Calculated properties

| Compound | Symmetry | System | lab value | Theory | Result |
|---|---|---|---|---|---|
| Ta2SiSeTe | P3m1, No. 156 | +2% uniaxial strain parallel to [1-100] | - | r²SCAN+D3(BJ) | unit-cell edge length a 3.686 angstrom; c-axis lattice parameter 9.365 angstrom; ρ 9.100 g/cm^3; average nearest-neighbor distance 2.595 angstrom; minimum distance from Te to its nearest neighbors 2.830 angstrom; maximum first-shell bond length around tellurium 2.843 angstrom |
| MoWSn2S8 | P3m1, No. 156 | - | - | r²SCAN+rVV10 | unit-cell edge length a 3.375 angstrom; c-axis lattice parameter 24.62 angstrom; ρ 5.290 g/cm^3; average nearest-neighbor distance 2.499 angstrom |
| Cu6GdLaCa | P-6m2, No. 187 | - | - | GGA-PBEsol | unit-cell edge length a 7.309 angstrom; c-axis lattice parameter 3.656 angstrom; ρ 7.044 g/cm^3; average nearest-neighbor distance 2.619 angstrom |
| Sn2HfS6 | - | 2D slab | - | r²SCAN | unit-cell edge length a 3.655 angstrom; unit cell dimension b 19.11 angstrom; average nearest-neighbor distance 2.557 angstrom; geometric thickness (center to center of the outermost atoms) 2.923 angstrom |
| Al5Mo | P321, No. 150 | - | a = 4.933, c = 43.98 Å (diffraction); Al5Mo (phase not stated): density 3.981 g/cm³ (X-ray) | r²SCAN | unit-cell edge length a 4.893 angstrom; c-axis lattice parameter 43.84 angstrom; ρ 4.218 g/cm^3; average nearest-neighbor distance 2.709 angstrom; shortest distance between molybdenum and a neighbouring atom 2.696 angstrom |
| Bi2Sr2S7 | Imma, No. 74 | 8 GPa | - | r²SCAN | unit-cell edge length a 9.671 angstrom; unit cell dimension b 10.43 angstrom; ρ 5.252 g/cm^3; average nearest-neighbor distance 2.594 angstrom; ΔV/V -11.88 % |
| Pt2TiS5Se | P3m1, No. 156 | - | - | r²SCAN+D3(BJ) | unit-cell edge length a 3.526 angstrom; c-axis lattice parameter 16.20 angstrom; ρ 6.450 g/cm^3; average nearest-neighbor distance 2.411 angstrom; minimum distance from Ti to its nearest neighbors 2.422 angstrom; maximum first-shell bond length around titanium 2.567 angstrom |
| chalcopyrite AgGaS2 | I-42d | - | a = 5.755, c = 10.28 Å (chalcopyrite, 298 K), density 4.58 g/cm³ | r²SCAN | unit-cell edge length a 5.749 angstrom; ρ 4.670 g/cm^3; average nearest-neighbor distance 2.353 angstrom; maximum first-shell bond length around sulfur 2.552 angstrom |